We ran HSE06 on a (010)-oriented surface of Ba1 O6 V2 in C2/m, No. 12 (5.6 Å thick) and found that its calculated minimum vertical band gap is 4.702 eV.

We ran HISS+SOC on a 2D form of Pt1 Te2 in P63mc, No. 186 (thickness 1 layer) and found that its calculated minimum vertical band gap is 1.552 eV. In the lab, Pt1 Te2 (1T monolayer, P-3m1) shows a band gap of 0.51 eV (monolayer, film, scanning tunneling spectroscopy).

We ran HSE06 on a (100)-oriented surface of Cu1 O2 Rb1 in C2/c, No. 15 (9.6 Å thick) and found that its calculated minimum vertical band gap is 2.133 eV.

We ran HSE06 on a (010)-oriented surface of ordered Mg0.5Cd0.5S in Cm, No. 8 (8.1 Å thick) and found that its calculated minimum vertical band gap is 3.500 eV.

When a (11-20)-oriented surface of Ba1 Ca1 Li2 P2 in P-3m1, No. 164 (11.0 Å thick) is calculated with HSE06, the calculated minimum vertical band gap is 1.749 eV.

We ran PBEsol on a (11-20)-oriented surface of Au1 N1 Sr2 in R3m, No. 160 (5.7 Å thick) (remark: doubtful: the gap is so narrow that the bands may be crossed or inverted) and found that its calculated minimum vertical band gap is 0.184 eV.

When a (110)-oriented surface of Cu1 Hf1 S3 Tl1 in Cmcm, No. 63 (10.6 Å thick) is calculated with sX-LDA, the calculated minimum vertical band gap is 1.716 eV.

We ran HSE12s on a (110)-oriented surface of S2 Se1 Zn3 in Cmc21, No. 36 (3.8 Å thick) and found that its calculated minimum vertical band gap is 4.190 eV.

When a (100)-oriented surface of Ag1 Ba2 O6 Sb1 in I4/m, No. 87 (5.6 Å thick) is calculated with HSE06, the calculated minimum vertical band gap is 1.477 eV.

We ran HSE12 on Pb3Sn2Se5 in R-3m and found that its calculated minimum vertical band gap is 0.452 eV.

When a 2D form of Ru1 Se2 in C2/m, No. 12 (thickness 1 layer) is calculated with HSE06+D3, the calculated minimum vertical band gap is 1.815 eV.

When a (001)-oriented surface of Cd1 Se1 in P42/mnm, No. 136 (6.5 Å thick) is calculated with HSE06, the calculated minimum vertical band gap is 2.231 eV. In experiments on bulk Cd1 Se1 (wurtzite, P63mc), the band gap is 1.73 eV (at Γ).

We ran HSE06 on RuAl2 in Fddd and found that its calculated minimum vertical band gap is 1.720 eV.

We ran r²SCAN+D4 on a (11-20)-oriented surface of Bi1 Lu1 O3 in R3c, No. 161 (5.9 Å thick) and found that its calculated minimum vertical band gap is 3.616 eV.

When Cs2 Na1 O4 V1 in P21/m, No. 11 is calculated with HSE06, the calculated minimum vertical band gap is 5.767 eV.

We ran r²SCAN+rVV10 on ordered Rb0.8K0.2F in I4/m, No. 87 and found that its calculated minimum vertical band gap is 6.221 eV.

When a (010)-oriented surface of F2 H3 K5 in C2/m, No. 12 (7.7 Å thick) is calculated with HSE06, the calculated minimum vertical band gap is 3.404 eV.

When a (10-11)-oriented surface of Ba1 Bi2 O6 in P-31m, No. 162 (11.1 Å thick) is calculated with HSE06, the calculated minimum vertical band gap is 2.778 eV. Experimentally, bulk Ba1 Bi2 O6 (P-31m) has a band gap of 2.6 eV (powder, 295 K, diffuse reflectance).

When a (010)-oriented surface of ordered CdS0.6Se0.4 in Cm, No. 8 (4.2 Å thick) is calculated with HSE06@PBE, the calculated minimum vertical band gap is 2.881 eV.

We ran SCAN on Ag2 Al2 S1 Se3 in C2, No. 5 and found that its calculated minimum vertical band gap is 1.862 eV.

We ran HSE06 on Au1 Na1 O2 in Cmcm, No. 63 and found that its calculated minimum vertical band gap is 3.525 eV.

We ran N12-SX on InAl3As4 in P3m1 and found that its calculated minimum vertical band gap is 1.985 eV.

When Lu2 O5 Zr1 in Cmcm, No. 63 is calculated with HISS+SOC, the calculated minimum vertical band gap is 6.668 eV and the harmonic average of the effective mass of holes over crystal directions is 1.478 m0.

When CdHgZnTe3 in P3m1 is calculated with HSE06@PBE, the calculated minimum vertical band gap is 0.850 eV.

We ran AM05 on a (001)-oriented surface of Au1 Br4 Cs5 in I4/mmm, No. 139 (18.0 Å thick) and found that its calculated minimum vertical band gap is 2.910 eV.

We ran TASK on a (100)-oriented surface of Cd1 Cs1 In1 P2 in C2/m, No. 12 (13.7 Å thick) and found that its calculated minimum vertical band gap is 1.760 eV.

We ran HSEsol on a (001) film of NaSbS2 (about 11 Å thick, with Ag for the outermost Na) and found that its calculated minimum vertical band gap is 0.798 eV.

When the (010) surface of Ge3Si in Pmm2 (19.5 Å film, hydrogen-capped) is calculated with LDA, the calculated minimum vertical band gap is 0.364 eV.

When a (001)-oriented surface of beta-CsBiS2 in P21/c, No. 14 (7.2 Å thick) is calculated with HSE06, the calculated minimum vertical band gap is 2.702 eV. Measurements on bulk CsBiS2 (β, CsSbS2 type, P21/c) find a band gap of 1.43 eV.

We ran HSE06 on the (100) surface of Sr2TiPtO6 in I4/m (8.2 Å film) and found that its calculated minimum vertical band gap is 1.551 eV.

When a 2D form of Cl1 H2 La1 in R-3m, No. 166 (thickness 1 layer) is calculated with HSE06+D3, the calculated minimum vertical band gap is 3.544 eV.

When the (11-20) surface of Ba2AuCuAs2 in P-6m2 (11.0 Å film) is calculated with HSE06, the calculated minimum vertical band gap is 0.523 eV.